Computed values

crystal; space group; case; method; remark; result; lab value
triclinic Os2AlInO8; P-1; -; GGA-PBEsol; -; "DOS within ~0.4 eV of EF 0.528 states/eV per atom; spin polarization around the Fermi energy -5.67 %; largest on-site spin moment 0.728 μ_B"; -
SrSb2O6; C2/m; -; r²SCAN; doubtful: two programs disagree under PBEsol; calculated bandgap energy 2.54 eV; SrSb2O6 (P-31m): band gap 5.0 eV (powder, optical)
orthorhombic MnPdAu4Ni6; Pmm2; -; BEEF-vdW; -; "DOS within ~0.4 eV of EF 1.251 states/eV per atom; spin polarization around the Fermi energy -36.34 %; largest on-site spin moment 3.448 μ_B"; -
orthorhombic MgZnSe2; Pmc21; Cl incorporated on the Se sublattice (Cl_Se) (site 2 of 2), 1/16 substitution; HSE; doubtful: it includes the strain energy of another functional's geometry; energy of substitution 1.50 eV; -
ZnHg2In3P3S3; Cm; -; mTASK; -; calculated bandgap energy 1.50 eV; -
monoclinic Ir3PtGe4; Pm; Al incorporated on the Ge sublattice (Al_Ge) (next to 4 Ir and 2 Pt), 1/16 substitution; GGA-PBEsol; -; DOS within ~0.4 eV of EF 0.400 states/eV per atom; -
orthorhombic HfZr2; Cmcm; (001)-oriented surface, film thickness 5.1 Å; GAM; -; calculated bandgap energy 0.00 eV; bulk HfZr2 (phase not stated): band gap 0 eV (a metal, no gap)
In3GaP2As2; P-4m2; Pb substituting for In (site 3 of 3), 1 in 12; r²SCAN; -; "cell parameter a 4.176 Å; cell parameter along the c axis 23.86 Å; doped-site bond distance d_avg, averaged over the 4 nearest neighbours 2.738 Å; relative change in volume per atom 1.546 %"; -
KBiSSe; R3m; (11-20) surface, 8.3 Å film; r²SCAN+rVV10; -; surface energy 0.43 J/m^2; -
Ge2Si3; I-4m2; neutral Ge vacancy (next to 2 Ge and 2 Si), 50-atom cell; HSE; -; calculated HOMO-LUMO gap 0.059 eV; -
Ta2Ni2GeSi; Pmc21; (010) surface, 14.1 Å film; r²SCAN; -; "nearest-neighbor distance averaged over all atoms 2.410 Å; extent of the slab's atomic coordinates along the surface normal 12.98 Å; minimum nearest-neighbour distance 2.285 Å"; -
cubic Zr3AuN; Pm-3m; -; PET-OMat-S (machine-learned potential); -; "longitudinal wave speed cL in a polycrystal 5.204 km s⁻¹; isotropic aggregate VS 2.695 km s⁻¹; Debye temperature from elastic wave velocities 344.6 K"; -
tetragonal ZrTaV2Ge2; P4mm; -; HSE; -; DOS within ~0.4 eV of EF 0.313 states/eV per atom; -
monoclinic TiW3O8; P2; -; vdW-DF-cx; doubtful: it includes the strain energy of another functional's geometry; ΔE_mix vs. Pbcn WO2 and Pbcn TiO2 69.62 meV atom⁻¹; -
tetragonal Al4P3As; P-4m2; Si incorporated on the Al sublattice (Si_Al) (next to 4 P), 1/16 substitution; r²SCAN; -; energy of substitution 2.04 eV; -
rhombohedral Pd2Ni3; R-3m; -; GGA-PBEsol; -; "DOS within ~0.2 eV of EF 1.583 states/eV per atom; spin polarization around the Fermi energy -68.71 %; polycrystalline shear modulus in the Voigt-Reuss-Hill approximation 84.94 GPa; Young's modulus E in the Hill approximation 224.9 GPa; C11 349.7 GPa; C12 158.9 GPa"; -
tetragonal TaNi; P4/nmm; -; r²SCAN+rVV10; -; DOS within ~0.4 eV of EF 0.499 states/eV per atom; -
In6TeSeF14; Cm; -; rev-vdW-DF2; -; volume 21.9 A^3/atom; -
tetragonal Zr2RhPt3Si4; P-4m2; neutral missing Si atom (v_Si) (site 1 of 3), 40-atom simulation cell, with respect to the elemental phases; r²SCAN; -; formation energy 1.80 eV; -
tetragonal Ca2Au4Ga3Sn; P-4m2; neutral Sn antisite on the Ga site (Sn_Ga) (4-fold site), 30-atom simulation cell; EV93; -; DOS within ~0.4 eV of EF 0.397 states/eV per atom; -
β-LiPb; -; Ag incorporated on the Pb sublattice (Ag_Pb), 1/16 substitution; LAK; -; DOS within ~0.4 eV of EF 0.319 states/eV per atom; -
tetragonal NbMoCr2C2; P4mm; (110)-oriented surface, film thickness 6.5 Å; MACE-MPA-0 (machine-learned potential); -; surface energy 2.07 J/m^2; -
Cu3Au-type TiIr3; -; Mn incorporated on the Ir sublattice (Mn_Ir), 1/24 substitution; BEEF-vdW; doubtful: it includes the strain energy of another functional's geometry; energy of substitution 0.43 eV; -
orthorhombic SrCu2O3; Cmmm; Au incorporated on the Cu sublattice (Au_Cu), 1/12 substitution; PET-OMat-S (machine-learned potential); -; energy of substitution 1.50 eV; -